Computed values

Crystal; Space group; System; measured; Functional; Remark; Result
monoclinic InSe; C2/m, No. 12; ε_biax = +2.25% in the (010) plane; -; PET-OMAD-S+D3(BJ) (machine-learned potential); -; volume per atom 24 Å³/atom
RuCoNiSi6; P3m1, No. 156; -; -; PET-OMat-S (machine-learned potential); -; ΔHf -0.4 eV/atom
TaNbMo2S8; Imm2, No. 44; -; -; PBE+D3(BJ); -; "unit-cell edge length a 3.224 Å; length of lattice vector b 23.96 Å; cell length c 5.591 Å; calculated density 5.553 g/cm3; mean nearest-neighbour distance 2.430 Å; smallest first-neighbour distance of tantalum 2.442 Å"
Si5C3Ge2; Cm; +1.2% uniaxial strain along [001]; -; DFT-PBEsol; -; "average DOS within approximately ±0.2 eV of the Fermi level 0.191 states/eV per atom; uniaxial normal stress (compression negative) 2.679 GPa"
SnO2; -; sheet; -; DFT-PBEsol; -; ionization potential 8.4 eV
Pt3CoSi4; Pm, No. 6; -; -; DFT-PBE; -; average DOS within approximately ±0.2 eV of the Fermi level 0.285 states/eV per atom
bronze-phase TiO2; -; -; band gap 3.0 eV (TiO2 (B), n-type); DFT-PBE; -; computed energy gap 2.8 eV
Hf3SnSe8; P-3m1, No. 164; -; -; DFT (LDA); -; average DOS within approximately ±0.4 eV of the Fermi level 0.197 states/eV per atom
TiSn2S6; -; 2D form; -; DFT-PBE; -; ionization potential 6.5 eV
WMoGe2Si2; Cm, No. 8; (010) in-plane biaxial strain of -3%, no out-of-plane cell relaxation; -; DFT-PBE; -; "mean nearest-neighbour distance 2.581 Å; smallest first-neighbour distance of molybdenum 2.560 Å; longest Mo bond length in the first coordination shell 2.684 Å"
Ta; Fm-3m; -; Ta (Im-3m): density 16600 kg/m³ (at STP); DFT-PBEsol; -; "calculated density 16.45 g/cm3; mean nearest-neighbour distance 2.956 Å; unit-cell edge length a 4.181 Å; average nearest-neighbor distance at the 12-coordinate Ta site 2.956 Å"
NaLiTa2O6; R3; -3% uniaxial strain along [11-20]; -; PET-OMAD-S (machine-learned potential); -; volume per atom 11 Å³/atom
CuIr; P-6m2, No. 187; -; -; DFT-PBEsol; -; volume per atom 13 Å³/atom
SrNi2BiP; I4mm, No. 107; -; -; DFT-r2SCAN; -; computed energy gap 0.0 eV
HfZr4O10; R-3m, No. 166; at 3 GPa; -; DFT-PBE; -; computed energy gap 3.4 eV
MgZnO2; P3m1; -; -; RPBE; -; total energy minus that of the Cm configuration in which 56% of pairs are unlike 0.552 meV/atom
cubic perovskite BaMoO3; -; -; -; DFT-PBEsol; -; average DOS within approximately ±0.2 eV of the Fermi level 0.366 states/eV per atom
AlBN2; P-4m2, No. 115; +3.6% [100]/[001] shear strain; -; DFT-PBEsol; without LO-TO splitting; top zone-centre optical mode 942 cm⁻¹
BaSrScTaO6; P4_2/mmc, No. 131; -; -; MACE-MPA-0 (machine-learned potential); -; "highest zone-center phonon frequency of the computed cell 797.8 cm⁻¹; configurational energy (F-43m ordering taken as zero) -0.789 meV/atom"
4H-SiC; P63mc; +2% uniaxial strain along [11-20]; unstrained SiC (24-layer polytype, R3m): volume 10.37 Å³/atom (diffraction); DFT-PBEsol; -; volume per atom 11 Å³/atom
GdScO3; P3m1, No. 156; -; GdScO3 (Pnma): volume 12.47 Å³/atom (diffraction); DFT-PBE; -; volume per atom 13 Å³/atom
B2 LaZn; -; -; volume 26.37 Å³/atom (diffraction); DFT-PBE; -; volume per atom 27 Å³/atom
BiSbTe3; -; 2D form; -; r²SCAN+D3(BJ); doubtful; ionization potential 5.3 eV
VGe2Sb; P3m1; at 4 GPa; -; r²SCAN+D3(BJ); -; average DOS within approximately ±0.4 eV of the Fermi level 0.587 states/eV per atom